First-principles data

In the lab, Cr3Si (Pm-3n) shows a volume of 11.81 Å³/atom (diffraction). When A15 trichromium silicide is calculated with mBEEF, the volume is 11 Å³ per atom.
We ran MACE-MPA-0 (machine-learned potential) on TiCu₅ (space group Cmmm, no. 65) and found that its shear modulus (Hill average) is 42.10 GPa, its Young's modulus (Hill average) is 113.8 GPa, its highest zone-centre vibration of the computed cell is 236.0 cm⁻¹, its Poisson's ratio (Hill average) is 0.351, its longitudinal speed of sound in a polycrystal is 4.832 km/s and its transverse speed of sound in a polycrystal is 2.313 km/s.